When a Sb(C) center (5-fold site) in rhombohedral tetraaluminium tricarbide (sublattice concentration 1/27) is calculated with MACE-MPA-0 (machine-learned potential), the substitution energy is 4.85 eV.
We ran DFT-HSE06 on the (100) facet of Mg₃Hf₂TiN₆ (C2/m) (6.6 Å thin film) and found that its mean distance to the nearest neighbour is 2.104 Å, its distance between the film's outermost nuclei is 4.413 Å and its shortest distance between two atoms is 2.057 Å.
We ran DFT-r2SCAN on TaPbS₂ (Cmcm) and found that its calculated band gap is 0.00 eV. As measured, TaPbS2 (P63/mmc) has a band gap of 0 eV (a metal, no gap).
When CdHg₂S₂Se (Cmc2₁) is calculated with r2SCAN+SOC (remark: doubtful: it includes the strain energy of another functional's geometry), the formation energy is -0.43 eV per atom.
When a nanosheet of ordered W₀.₄Mo₀.₆SSe (Cm) (1-layer) is calculated with rVV10 (remark: doubtful), the electron affinity is 4.19 eV.
When a (110) film of Pd8Te (about 12 Å thick) is calculated with DFT-r2SCAN, the work function is 4.92 eV.
When a neutral V(Gd) center in GdCu₄In (F4̄3m) (simulation box of 24 atoms) is calculated with PBEsol+SOC (remark: doubtful), the net spin moment of the cell is 21.32 μB, the largest spin moment on one atom is 6.767 μB and the largest orbital moment on one atom, in size is 0.043 μB.
When a neutral Mgᵢ center in Mg₂Ni₃In₃ (P6₃/mcm) (simulation box of 32 atoms) is calculated with PBEsol+DMFT, the largest lasting moment of a d shell in the paramagnet is 0.035 μB and the largest instantaneous moment of a d shell is 0.911 μB.
When the (010) facet of TaW₅Mo (Fmm2) (11.2 Å thin film) is calculated with DFT-r2SCAN, the mean distance to the nearest neighbour is 2.705 Å, the distance between the film's outermost nuclei is 9.252 Å and the shortest distance between two atoms is 2.652 Å.
When the (010) facet of Y₆BSe₃S₂ (C2/m) (17.6 Å thin film) is calculated with DFT-r2SCAN, the calculated band gap is 0.00 eV.
We ran PET-MAD-S 1.6 (machine-learned potential) on Ir3Al4 (R-3m) and found that its formation energy is -0.89 eV per atom.
We ran r2SCAN+D3(BJ)-ATM+SOC on a Pt(Sb) center (3-fold site) in Sb₂AsS₂ (C2/m) (sublattice concentration 1/12) (remark: doubtful: it includes the strain energy of another functional's geometry) and found that its substitution energy is 1.04 eV.